rVV10 predicts that YSi2 in P6/mmm has a V/N of 19 A^3/atom. Experiment gives it a volume of 17.71 Å³/atom (diffraction).

optB88-vdW gives V2CAs MAX phase a V/N of 12 A^3/atom.

revTPSS gives Mg10Si3O14(OH)4 in Pnn2 a V/N of 9 A^3/atom. In the lab, it shows a volume of 8.94 Å³/atom (diffraction).

DFT (r2SCAN) gives LaSbS2Br2 in P2_1/c a V/N of 30 A^3/atom. Measurements on it find a volume of 28.48 Å³/atom (diffraction).

rev-vdW-DF2 gives Nb2AlC MAX phase in P6_3/mmc a V/N of 15 A^3/atom.

r²SCAN+U predicts that CaMn2O4 in Pbcm has a V/N of 11 A^3/atom. When it is measured, the volume is 10.89 Å³/atom (293 K, diffraction).

AM05 predicts that ScSI in Pmmn (remark: it relaxed far from the starting structure) has a V/N of 45 A^3/atom.

rev-vdW-DF2 predicts that chalcopyrite AgGaTe2 has a V/N of 31 A^3/atom. As measured, it has a volume of 29.51 Å³/atom (diffraction).

AM05 gives EuCdGeSe4 in Ama2 a V/N of 26 A^3/atom.

DFT (r2SCAN) predicts that Ag2GeS3 in Cmc2_1 has a V/N of 22 A^3/atom. As measured, it has a volume of 22.06 Å³/atom (diffraction).

r²SCAN+D3 predicts that TiFe in Pm-3m has a V/N of 12 A^3/atom. Experiment gives it a volume of 13.18 Å³/atom (diffraction).

revPBE gives CaB6 in Pm-3m a V/N of 10 A^3/atom. In experiments on it, the volume is 10.21 Å³/atom (diffraction).

BEEF-vdW gives K3SmAs2S8 in C2/c a V/N of 29 A^3/atom. In the lab, K3SmAs2S8 (C2/c) shows a volume of 27.49 Å³/atom (220 K, diffraction).

r²SCANh predicts that karrooite (MgTi2O5) in Cmcm has a V/N of 11 A^3/atom. As measured, MgTi2O5 (Cmcm) has a volume of 11.37 Å³/atom (diffraction).

rVV10 predicts that Cr2GaC in P6_3/mmc has a V/N of 11 A^3/atom.

hybrid DFT (HSE06) gives KAg2PS4 in I-42m a V/N of 23 A^3/atom. When it is measured, the volume is 22.56 Å³/atom (diffraction).

PET-OMATPES (a learned potential that was trained on r²SCAN), at its own relaxed structure and not DFT's predicts that alpha-NbO2 in I4_1/a has a V/N of 12 A^3/atom. In experiments on it, the volume is 11.69 Å³/atom (diffraction).

vdW-DF-cx gives orthoferrite SmFeO3 in Pnma a V/N of 11 A^3/atom. In the lab, SmFeO3 (Pnma) shows a volume of 11.63 Å³/atom (diffraction).

r²SCAN+rVV10 predicts that NbIr in P4/mmm has a V/N of 16 A^3/atom. As measured, it has a volume of 15.67 Å³/atom (diffraction).

revTPSS gives PrNi in Cmcm a V/N of 21 A^3/atom. As measured, it has a volume of 22.06 Å³/atom (diffraction).

DFT-PBEsol predicts that A15 Nb3Sn in Pm-3n has a V/N of 18 A^3/atom. As measured, it has a volume of 18.42 Å³/atom (diffraction).

PBE+U predicts that potassium red bronze (KMo3O9) has a V/N of 15 A^3/atom. Experimentally, it has a volume of 13.59 Å³/atom (diffraction).

LAK predicts that PbVO2(SeO3)F in Pbca has a V/N of 15 A^3/atom. Experimentally, PbVO2(SeO3)F (Pbca) has a volume of 14.46 Å³/atom (293 K, diffraction).

optB88-vdW predicts that NaAlGe in P4/nmm has a V/N of 21 A^3/atom. Experiment gives it a volume of 21.46 Å³/atom (diffraction).

RPBE gives ferroelectric NaNO2 a V/N of 15 A^3/atom. As measured, NaNO2 (Imm2) has a volume of 13.00 Å³/atom (30 K, diffraction).

r²SCAN+rVV10 predicts that marcasite-type OsSb2 has a V/N of 21 A^3/atom. In experiments on OsSb2 (Pnnm), the volume is 21.26 Å³/atom (diffraction).

r²SCAN+D4 predicts that CsCl-type LaAg in Pm-3m has a V/N of 27 A^3/atom. When it is measured, the volume is 26.58 Å³/atom (diffraction).

PBE+D3 predicts that Cs2Ba3(P2O7)2 in P212121 has a V/N of 18 A^3/atom. As measured, it has a volume of 17.60 Å³/atom (296 K, diffraction).

DFT (r2SCAN) predicts that RuGa2 in Fddd has a V/N of 14 A^3/atom.

PET-OMATPES (a learned potential that was trained on r²SCAN), at its own relaxed structure and not DFT's gives Re2O7 in P2_12_12_1 a V/N of 15 A^3/atom. Experiment gives Re2O7 (P212121) a volume of 14.38 Å³/atom (diffraction).

vdW-DF3-opt2 predicts that phenacite-type Li2MoO4 has a V/N of 14 A^3/atom. In the lab, it shows a volume of 13.49 Å³/atom (150 K, diffraction).

revPBE gives Tl2SnS3 in C2/m a V/N of 41 A^3/atom. In the lab, it shows a volume of 27.15 Å³/atom (diffraction).